{"formula": "LuOI", "sg": "P4/nmm", "case": "on the lattice of NpOI", "xc": "rVV10", "average nearest-neighbor distance [angstrom]": 2.660, "mean distance between the lutetium site and the 4 closest atoms [angstrom]": 2.266}
{"formula": "SiO₂", "sg": "I4̄2d", "case": "at 6 GPa", "experiment": "SiO2 (P3221) at ambient pressure: volume = 12.58 Å³/atom (298 K, diffraction)", "xc": "DFT-r2SCAN", "volume per atom [Å^3/atom]": 12.3}
{"formula": "HfMnIr", "sg": "Imma", "xc": "BLYP", "magnetization M [μB per atom]": 0.00}
{"formula": "NaLaPb₂O₆", "sg": "P4/mmm", "xc": "MACE-MPA-0 (machine-learned potential)", "C44 [GPa]": 37.73, "ν (Hill average)": 0.317, "polycrystalline longitudinal elastic wave velocity vl [km s⁻¹]": 5.060, "transverse elastic wave velocity in the polycrystal [km s⁻¹]": 2.618, "Debye temperature from elastic wave velocities [K]": 351.3}